DFT (LDA) gives Li$_{2}$MgGeTe$_{4}$ in I$\bar{4}$ (remark: without LO-TO splitting) a highest zone-center phonon of 375 cm-1. DFT-r2SCAN gives Ag$_{2}$HgGeTeSSe$_{2}$ in P1 (remark: doubtful) a hole mass (harmonic mean over directions) of 0.689 m_e. vdW-DF-cx predicts that YVO4 in I41/amd (remark: without LO-TO splitting) has a highest zone-center phonon of 898 cm-1. As measured, it has a highest zone-centre phonon of 892 cm⁻¹ (Raman scattering). PET-OMAD-S (machine-learned potential) gives orthorhombic indium vanadate (remark: without LO-TO splitting) a highest zone-center phonon of 922 cm-1. When it is measured, the highest zone-centre phonon is 918 cm⁻¹ (Raman). DFT-r2SCAN predicts that Zr$_{2}$Co$_{2}$Zn in C2/m has a lattice constant a of 8.424 Å, a lattice constant b of 5.194 Å, a lattice constant c of 4.069 Å, a density of 7.789 g/cm³, a mean distance to the nearest neighbour of 2.467 Å and a mean distance from Zn to its 4 nearest neighbours of 2.487 Å. DFT-PBEsol predicts that NiZnAl in Pmmm has a volume of 14.6 Å³/atom. PET-OMat-S (machine-learned potential) gives Ta$_{2}$NbN$_{3}$ in P$\bar{6}$2c a lowest optical phonon at the zone centre (negative if imaginary) of 155.8 cm⁻¹. MACE-MPA-0 (machine-learned potential) predicts that Co$_{3}$Cu$_{2}$Ge in Cmmm (remark: without LO-TO splitting) has a highest zone-center phonon of 257 cm-1. r2SCANh predicts that SrLa$_{2}$TiO$_{6}$ in R$\bar{3}$ has a calculated band gap of 4.52 eV. PET-OMat-S (machine-learned potential) predicts that BaAuCd$_{3}$ in I4mm has a lowest optical phonon at the zone centre (negative if imaginary) of 46.44 cm⁻¹. AM05 predicts that InSb in Cmcm (+1.2% biaxial strain in the (010) plane) has a density of states within about 0.4 eV of the Fermi level of 0.427 states/eV per atom. DFT-r2SCAN gives lithium gallium telluride (LiGaTe$_{2}$) in P3m1 a density of 5.094 g/cm³, a mean distance to the nearest neighbour of 2.778 Å, a lattice constant a of 4.090 Å, a lattice constant c of 7.466 Å and a mean distance from the Ga site to its 6 nearest neighbours of 2.851 Å. DFT-PBEsol predicts that Y4Cu4O4SSe3 in P4mm has an elastic constant C13 of 63.12 GPa, an elastic constant C33 of 116.7 GPa, an elastic constant C44 of 31.40 GPa, a Poisson's ratio (Hill average) of 0.306, a longitudinal speed of sound in a polycrystal of 4.886 km/s and a transverse speed of sound in a polycrystal of 2.582 km/s. HISS gives Zr$_{2}$Ti$_{2}$C$_{3}$ in R$\bar{3}$m a calculated band gap of 0.00 eV. rVV10 predicts that Mo2TiTe6 in R-3 has a density of states within about 0.4 eV of the Fermi level of 0.627 states/eV per atom. DFT-HSE06 predicts that aluminum monoxycarbide (Al$_{2}$CO) in I$\bar{4}$2d has a calculated smallest direct gap of 3.261 eV. DFT-r2SCAN predicts that ZnSnPAs in R3m (remark: without LO-TO splitting) has a highest zone-center phonon of 331 cm-1. DFT-HSE06 predicts that SnPbMg$_{2}$SeTe$_{3}$ in Pm has a density of 5.197 g/cm³, a mean distance to the nearest neighbour of 2.784 Å, a lattice constant a of 7.629 Å, a lattice constant b of 4.398 Å, a lattice constant c of 8.344 Å and a β of the conventional cell of 107.4 °. MVS predicts that WMo$_{2}$ in P$\bar{1}$ (+3% biaxial strain in the (010) plane, other dimensions held) has a density of states within about 0.2 eV of the Fermi level of 0.527 states/eV per atom. optB88-vdW predicts that Ca$_{2}$NiAuIn$_{4}$ in Amm2 (remark: doubtful: it includes the strain energy of another functional's geometry) has an energy of mixing from CaNiIn2 and CaAuIn2 in the Cmcm structure of 6.874 meV/atom. DFT-r2SCAN gives HfTi$_{2}$PtAu$_{2}$Al$_{3}$ in Amm2 a volume of 17.0 Å³/atom. DFT-r2SCAN gives K$_{2}$AcLaTe$_{4}$ in P2/m a density of 4.888 g/cm³, a mean distance to the nearest neighbour of 3.355 Å, a lattice constant a of 8.286 Å, a lattice constant b of 4.785 Å, a lattice constant c of 8.632 Å and a β of the conventional cell of 108.7 °. MACE-MPA-0 (machine-learned potential) gives AgCu2Al4 in I4/mmm a volume of 16.2 Å³/atom. PET-OMat-S (machine-learned potential) gives Ti6IrBi in Pm-3 a shear modulus (Hill average) of 46.74 GPa, a Young's modulus (Hill average) of 125.6 GPa, an elastic constant C11 of 216.8 GPa, an elastic constant C12 of 92.00 GPa, an elastic constant C44 of 38.47 GPa and a Poisson's ratio (Hill average) of 0.343. DFT (LDA) predicts that Sc3Tl2InTe6 in C2/m has a formation energy of -0.88 eV/atom. AM05 gives MoPd$_{3}$ in R$\bar{3}$m (+6.75% shear strain between [1-100] and [11-20]) a calculated band gap of 0.00 eV. MACE-MPA-0 (machine-learned potential) gives SrAuSb in P-6m2 (-1.6% uniaxial strain along [11-20]) a volume of 28.6 Å³/atom. As measured, unstrained SrAuSb (P63/mmc) has a volume of 27.40 Å³/atom (diffraction). PET-MAD-S 1.6 (machine-learned potential) predicts that TiV$_{3}$ in P4/nmm has a shear modulus (Hill average) of 23.33 GPa, a Young's modulus (Hill average) of 65.48 GPa, an elastic constant C11 of 180.4 GPa, an elastic constant C12 of 80.09 GPa, an elastic constant C13 of 84.15 GPa and an elastic constant C33 of 161.7 GPa. PET-OMAD-S (machine-learned potential) gives MoAuZn in P4mm a formation energy of 0.10 eV/atom. DFT-PBEsol predicts that CsGaF$_{4}$ in P4/mmm has a calculated band gap of 5.32 eV. AM05 predicts that B3 beryllium selenide has a volume of 17.0 Å³/atom. DFT-r2SCAN predicts that Ga$_{7}$P$_{3}$N$_{3}$Sb in R3m has a density of 5.115 g/cm³, a mean distance to the nearest neighbour of 2.141 Å, a lattice constant a of 3.623 Å, a lattice constant c of 63.79 Å and a mean distance from the N site to its 4 nearest neighbours of 2.102 Å.